Simulation summary

compound & symmetry & system & functional & remark & result & experiment \\
\hline
Ni2W & Immm & - & PET-OMAD-S (machine-learned potential) & - & shear modulus (Hill average) 118.0 GPa; Young's modulus (Hill average) 307.0 GPa; Poisson's ratio (Hill average) 0.300; longitudinal speed of sound in a polycrystal 5.465 km/s; transverse speed of sound in a polycrystal 2.919 km/s; elastic Debye temperature 423.6 K & - \\
Cd3ZnTe4 & Amm2 & - & r²SCAN+rVV10 & doubtful: it includes the strain energy of another functional's geometry & energy of mixing from ZnTe and CdTe in the P42/mnm structure 10.87 meV/atom & - \\
CaSr2BaO4 & Cmmm & -2.4% biaxial strain in the (001) plane & LDA & - & mean electronic relative permittivity 4.052; long-wavelength refractive index (mean over directions) 2.013 & - \\
GaMn2Ti & Fm-3m & on the lattice of WMn2Ga & PBEsol+DMFT & - & largest lasting moment of a d shell in the paramagnet 1.983 μB; largest instantaneous moment of a d shell 2.716 μB; mass enhancement of the quasiparticles 3.920 & - \\
Hf3SiO8 & I-42m & - & HSE06 & without LO-TO splitting & top optical phonon 859 cm-1 & - \\
Sn2Al3RuSc3 & P-62m & - & PBEsol & - & bulk modulus 93 GPa & - \\
NaRb5O2Te & P4/mmm & - & HISS & - & lowest optical phonon at the zone centre (negative if imaginary) 46.17 cm⁻¹ & - \\
AlAgSiSe4 & I-4 & -1% uniaxial strain along [001] & r2SCAN & without LO-TO splitting & top optical phonon 414 cm-1 & - \\
Ba2AsI & R3m & - & TASK & - & calculated smallest direct gap 2.518 eV & - \\
AlTaB & Cmcm & - & HSE06 & - & volume 12 Å³/atom & - \\
hexagonal WC & P-6m2 & +0.8% uniaxial strain along [0001] & r2SCAN & - & lattice constant a 2.908 Å; lattice constant c 2.859 Å; density 15.53 g/cm³; mean distance to the nearest neighbour 2.205 Å; shortest distance from W to its first shell of neighbours 2.205 Å; longest distance from W to its first shell of neighbours 2.205 Å & unstrained WC (P-6m2): density = 15630 kg/m³ (298 K); unstrained WC (hexagonal, P-6m2): a = 2.897 Å \\
chalcopyrite ZnSnN2 & I-42d & at 2.5 GPa & LDA & without LO-TO splitting & top optical phonon 657 cm-1 & - \\
InSc7O12 & Pm & - & PBEsol & doubtful: the cell and its end members may not have kept one structure & energy of mixing from Sc2O3 and In2O3 in the Pnma structure 9.139 meV/atom & - \\
CdMgS2 & R3m & +1.5% biaxial strain in the (0001) plane, other dimensions held & HSE06+BSE & - & refractive index at 589 nm with excitons 2.511 & - \\
AgGeSeS2 & C2/m & -1.5% biaxial strain in the (001) plane & rVV10 & - & volume 23 Å³/atom & - \\
Sn2C & I-4m2 & - & r2SCAN & - & density of states within about 0.2 eV of the Fermi level 0.323 states/eV per atom & - \\
CuPdPtHf & I-4m2 & - & PBEsol & - & lowest optical phonon at the zone centre (negative if imaginary) 126.1 cm⁻¹; resistivity from phonons at 300 K (in the basal plane) 12.84 μΩ cm; resistivity from phonons at 300 K (along c) 6.468 μΩ cm; electron-phonon coupling constant λ 0.171; electrons' mean free path at 300 K 15.02 nm & - \\
SnMo2C & P-6m2 & on the lattice of Mo2GaC & PBEsol & - & calculated band gap 0.0 eV & - \\
HfSiCSn & P3m1 & - & r2SCAN & without LO-TO splitting & top optical phonon 868 cm-1 & - \\
SnS2 & I-42d & - & r2SCAN & - & energy of formation -0.4 eV/atom & SnS2 (hexagonal, P-3m1): formation enthalpy = -153.6 kJ/mol (298.15 K) \\
InLiHf2 & P4/mmm & - & r²SCAN-L & - & density of states within about 0.2 eV of the Fermi level 0.470 states/eV per atom; mean Fermi velocity 3.278 10⁵ m/s & - \\
Hg2Cd3Te5 & R3m & - & HSE06 & - & volume 35 Å³/atom & - \\
SiC & P-6m2 & -3% uniaxial strain along [0001] & LDA & - & energy relative to the unstrained cell 2.328 meV/atom; uniaxial stress, positive in tension -1.213 GPa & - \\
SnBe2GeP2As2 & C2 & - & PET-OMAD-S (machine-learned potential) & without LO-TO splitting & top optical phonon 579 cm-1 & - \\
ZrF4 & Fdd2 & - & r2SCAN & - & volume 15 Å³/atom & ZrF4 (P42/m): volume = 12.04 Å³/atom (293 K, diffraction) \\
GeO & Imm2 & at 2 GPa & LDA & without LO-TO splitting & top optical phonon 578 cm-1 & - \\
Hg3As2I2 & C2/m & - & LDA & - & lowest optical phonon at the zone centre (negative if imaginary) 29.13 cm⁻¹ & - \\
Ir2CuZn & P4mm & -1.5% uniaxial strain along [100] & optB88-vdW & - & volume 14 Å³/atom & - \\
Sb6O8S & R-3 & - & HSE06 & - & calculated band gap 2.7 eV & - \\
kesterite SnZnAgCuS4 & - & - & PBEsol & - & volume 21 Å³/atom & - \\
LuSbI6 & C2 & +2% biaxial strain in the (001) plane, other dimensions held & HSE06+D3(BJ) & - & calculated smallest direct gap 3.146 eV; energy relative to the unstrained cell 3.790 meV/atom; mean in-plane stress, positive in tension 0.737 GPa & - \\
ZnTi6Te2 & P-62m & - & PBEsol & - & energy of formation -0.4 eV/atom & - \\